DFT results

Calculations on Mg2NbN3 (space group C2/m, no. 12) with r2SCAN yield a volume per atom of 10 A^3/atom.

With r2SCAN, we obtain for Na2Au3Si (space group R-3m, no. 166) a volume per atom of 19 A^3/atom.

With r²SCAN+rVV10, we obtain for Tl2Mo3Te3 (space group Cmcm, no. 63) a volume per atom of 26 A^3/atom.

Experimentally, YCu5 (P6/mmm) has a volume of 14.81 Å³/atom (diffraction). Calculations on CaCu5-type YCu5 (space group P6/mmm) with r2SCAN yield a volume per atom of 15 A^3/atom.